{"compound": "alpha-Sn", "space_group": "Fd-3m", "method": "r2SCAN", "arithmetic mean of the Voigt and Reuss shear moduli [GPa]": 25.47, "VRH Young's modulus [GPa]": 63.95, "c11 [GPa]": 67.55, "c12 [GPa]": 31.59, "c44 [GPa]": 32.17, "Voigt-Reuss-Hill Poisson ratio ν_VRH": 0.255, "experimental value": "C11 69 GPa (inelastic neutron scattering), C12 29.3 GPa (inelastic neutron scattering), C44 36.2 GPa (inelastic neutron scattering); Sn (I41/amd): shear modulus 18.4 GPa (cast), Poisson's ratio 0.33 (293 K, annealed); Sn (body-centred tetragonal, I41/amd): Young's modulus 55 GPa"}
{"compound": "GeSi3", "space_group": "P3m1, no. 156", "method": "LDA", "minimum optical phonon frequency ω_min at the Γ point (imaginary modes negative) [1/cm]": 66.93}
{"compound": "hafnium tungsten titanium oxide HfWTi2O8", "space_group": "Imm2, no. 44", "system": "uniaxially strained by -0.8% along [010]", "method": "PBEsol", "volume per atom [Å3/atom]": 11}
{"compound": "InGaN2", "space_group": "R3m", "method": "r2SCAN", "minimum optical phonon frequency ω_min at the Γ point (imaginary modes negative) [1/cm]": 105.0}
{"compound": "tantalum tungsten carbide Ta3WC4", "space_group": "C2/c, no. 15", "method": "r2SCAN", "mean density of states in a window of roughly ±0.4 eV centred on E_F [states/eV per atom]": 0.298, "ΔE relative to the C2/m ordered structure (46% unlike pairs) [meV per atom]": 5.858}
{"compound": "AlB3N2P2", "space_group": "Pmm2, no. 25", "method": "GFN1-xTB (tight binding)", "remark": "without LO-TO splitting", "top zone-centre optical mode [1/cm]": 1295}
{"compound": "VS2", "space_group": "Pa-3", "system": "+2% biaxial strain in the (001) plane, other dimensions held", "method": "revPBE", "magnetic moment per atom [μB per atom]": 0.5}
{"compound": "HfSSe", "space_group": "P3m1, no. 156", "method": "PBE+D3(BJ)", "calculated smallest direct gap [eV]": 1.574}
{"compound": "potassium lanthanum zirconium oxide KLaZr2O6", "space_group": "Pmm2, no. 25", "method": "r2SCAN", "calculated band gap E_g [eV]": 3.8}
{"compound": "Ni-Cu-Sn compound Ni3Cu3Sn2", "space_group": "Amm2, no. 38", "system": "biaxial ε_∥ = +3.6%, (001) plane", "method": "PBEsol", "a-axis length [Å]": 4.399, "b [Å]": 5.546, "c-axis length [Å]": 8.882, "theoretical density [g/cm^3]": 9.260, "mean distance to the closest neighbouring atom [Å]": 2.539, "smallest first-neighbour distance of copper [Å]": 2.502}
{"compound": "NbMoSe2S2", "space_group": "P3m1, no. 156", "method": "PBE", "electronic density of states at the Fermi level N(E_F) [states/eV per atom]": 0.499}
{"compound": "Mg-Ag-Cd compound Mg2AgCd", "space_group": "Fm-3m, no. 225", "system": "external pressure of 8 GPa", "method": "r2SCAN", "mean density of states in a window of roughly ±0.2 eV centred on E_F [states/eV per atom]": 0.233, "average band velocity magnitude at E_F [10⁵ m/s]": 13.80}
{"compound": "hafnium zirconium nitride HfZrN2", "space_group": "P3m1, no. 156", "system": "external pressure of 6 GPa", "method": "PBEsol", "mean density of states in a window of roughly ±0.4 eV centred on E_F [states/eV per atom]": 0.248}
{"compound": "Ta2WMoAl12", "space_group": "Pmmm", "system": "+4.5% shear strain between [001] and [010]", "method": "LDA", "remark": "doubtful", "mean density of states in a window of roughly ±0.4 eV centred on E_F [states/eV per atom]": 0.377}
{"compound": "V3CrO8", "space_group": "Cmmm", "system": "+1.5% biaxial strain in the (001) plane, other dimensions held", "method": "revPBE", "remark": "doubtful: it includes the strain energy of another functional's geometry", "ΔE vs. the undeformed cell [meV per atom]": -13.39}
{"compound": "MgPbSSe", "space_group": "R3m, no. 160", "method": "PBE0", "calculated band gap E_g [eV]": 1.9}